Task: estimate the PBE+D3(BJ) result for WMoS₃Se (P3m1, No. 156) (biaxially strained by -0.8% in the (0001) plane).
Answer: calculated band gap 0.75 eV

Q: What does GFN1-xTB (tight binding) give for BN (P6̄m2, No. 187)?
A: The calculated band gap is 3.97 eV.
Measurements on it find an optical gap of 6.04 eV (deep-UV cryogenic micro-photoluminescence of the exciton).

Q: What does HSE06 give for HfTiSnSiO₈ (I4̄m2, No. 119) (P = 12 GPa)?
A: The calculated band gap is 4.53 eV.

Task: estimate the HSEsol result for low cristobalite (SiO₂).
Answer: calculated band gap 7.29 eV
Measurements on SiO2 (phase not stated) find a band gap of 9.0 eV (300 K).

Q: What does PBE give for SrAl₂HfO₆ (P4/mmm, No. 123) (P = 10 GPa)?
A: The calculated band gap is 2.26 eV.

Task: estimate the GLLB-SC result for Ba2TiSnO6 (Fm-3m) (+2.25% biaxial strain in the (110) plane).
Answer: calculated band gap 4.37 eV

Q: What does WC give for a sheet of Bi2Te2Se?
A: The calculated band gap is 0.83 eV.

Task: estimate the MS2 result for GaInPSb (R3m, No. 160).
Answer: calculated band gap 0.37 eV

Q: What does HSE06@PBE give for a two-dimensional structure of WMoS₄?
A: The calculated band gap is 2.37 eV.

Q: What does r2SCAN+rVV10 give for HfRu₂N₃ (P3̄m1, No. 164)?
A: The calculated band gap is 0.00 eV.

Q: What does r²SCAN give for GaSc5N6 (P-6m2) (+1.5% uniaxial strain along [0001])?
A: The calculated band gap is 1.39 eV.

Task: estimate the HSE06@PBE result for LaYAl2O6 (I-42m).
Answer: calculated band gap 5.43 eV

Task: estimate the HSE06@PBE result for B₆N₅P (Cm, No. 8) (biaxially strained by -2% in the (010) plane).
Answer: calculated band gap 2.56 eV

Task: estimate the PBEsol result for HfV₄N₅ (I4/m, No. 87).
Answer: calculated band gap 0.00 eV

Q: What does SCAN give for Hg₅STe₄ (R3m, No. 160)?
A: The calculated band gap is 0.00 eV.

Q: What does r2SCAN+D4 give for In3AlN4 (Pm) (+0.75% biaxial strain in the (100) plane)?
A: The calculated band gap is 0.75 eV.